Simulation summary

Formula, Space group, System, Theory, Remark, Result, observed
CdZn3STe3, Pmm2, "Se substituting for Te (next to 2 Cd and 2 Zn), 1 in 12", HSE06, -, calculated largest spacing between adjacent energy levels near the Fermi level 1.536 eV; calculated energy gap between occupied and unoccupied states 1.536 eV, -
La3NbO7, Cmcm, -, HISS, -, calculated largest spacing between adjacent energy levels near the Fermi level 5.234 eV; calculated energy gap between occupied and unoccupied states 5.234 eV, La3NbO7 (phase not stated): band gap 3.9 eV (powder)
trigonal AlB₅N₆, "P3m1, no. 156", "substitutional Si impurity at the B site (site 3 of 5), 5% Si doping", GW (G₀W₀@HSE06), doubtful, calculated largest spacing between adjacent energy levels near the Fermi level 1.542 eV, -
Y3SbO7, Cmcm, "Sc substituting for Y (8-fold site), 1 in 12", r2SCAN0, -, calculated largest spacing between adjacent energy levels near the Fermi level 6.122 eV; calculated energy gap between occupied and unoccupied states 6.122 eV, -
3R delafossite YCuO₂, -, -, HISS, -, calculated largest spacing between adjacent energy levels near the Fermi level 4.520 eV; calculated energy gap between occupied and unoccupied states 4.520 eV, YCuO2 (phase not stated): optical gap 3.5 eV
triclinic Ga₅AlP₅As, "P1, no. 1", "neutral P-on-Ga antisite defect (site 4 of 5), 24-atom supercell", HSE06, -, calculated largest spacing between adjacent energy levels near the Fermi level 0.598 eV; calculated energy gap between occupied and unoccupied states 0.000 eV, -
Ba2Sc2O5, C2/c, -, B3PW91, -, calculated largest spacing between adjacent energy levels near the Fermi level 5.158 eV; calculated energy gap between occupied and unoccupied states 5.158 eV, -
monoclinic GdWO₄Cl, "C2/m, no. 12", "substitutional Br impurity at the Cl site, 1/4 substitution", HSE06, -, calculated largest spacing between adjacent energy levels near the Fermi level 4.117 eV; calculated energy gap between occupied and unoccupied states 4.117 eV; net magnetic moment of the simulation cell (spin only) 28 Bohr magnetons; largest on-site spin moment 6.942 Bohr magnetons, -
Ag2CO3, P21/m, -, HSE06, -, calculated largest spacing between adjacent energy levels near the Fermi level 1.918 eV; calculated energy gap between occupied and unoccupied states 1.918 eV, "band gap 2.36 eV (monoclinic, powder, UV-vis diffuse reflectance)"
cubic Fr₂RbGaF₆, "Fm-3m, no. 225", -, HSE06, -, calculated largest spacing between adjacent energy levels near the Fermi level 8.037 eV; calculated energy gap between occupied and unoccupied states 8.037 eV, -
B-Ta₂O₅, "C2/c, no. 15", "neutral H in an interstitial position, 28-atom supercell", DD-RSH-CAM, -, calculated largest spacing between adjacent energy levels near the Fermi level 4.204 eV; calculated energy gap between occupied and unoccupied states 1.094 eV; net magnetic moment of the simulation cell (spin only) 0.999 Bohr magnetons; largest on-site spin moment 0.538 Bohr magnetons, undoped Ta2O5 (phase not stated): band gap 4.0 eV (approximate)
trigonal Pb₃Zr₂TiO₉, "P3m1, no. 156", "neutral O vacancy defect (next to 1 Ti and 1 Zr), 30-atom supercell", SCAN0, doubtful, calculated largest spacing between adjacent energy levels near the Fermi level 2.048 eV, -
hexagonal Zn₂Mo₃O₈, "P6₃mc, no. 186", "substitutional Mn impurity at the Zn site (6-fold site), 1/4 substitution", r2SCAN0, doubtful: this method may have relaxed the cell to another structure than the given one, calculated largest spacing between adjacent energy levels near the Fermi level 2.586 eV; calculated energy gap between occupied and unoccupied states 2.586 eV, "undoped Zn2Mo3O8 (polar hexagonal A2Mo3O8 (kamiokite type), P63mc): band gap 1.75 eV (single crystal, optical transmittance)"
Sr2HFCl2, P-4m2, "Se substituting for Cl, 1 in 16", HSE06, -, calculated largest spacing between adjacent energy levels near the Fermi level 3.479 eV; calculated energy gap between occupied and unoccupied states 1.420 eV; net magnetic moment of the simulation cell (spin only) 1 Bohr magnetons, -
monoclinic ScSeS, "C2/m, no. 12", "neutral H in an interstitial position, 36-atom supercell", HSE06, -, calculated largest spacing between adjacent energy levels near the Fermi level 0.754 eV, -
Sr-åkermanite (Sr2MgSi2O7), P-421m, -, evGW@r2SCAN, -, calculated largest spacing between adjacent energy levels near the Fermi level 7.811 eV; calculated energy gap between occupied and unoccupied states 7.811 eV, "optical gap 7.29 eV (powder, 10 K, host exciton peak in synchrotron VUV excitation spectrum)"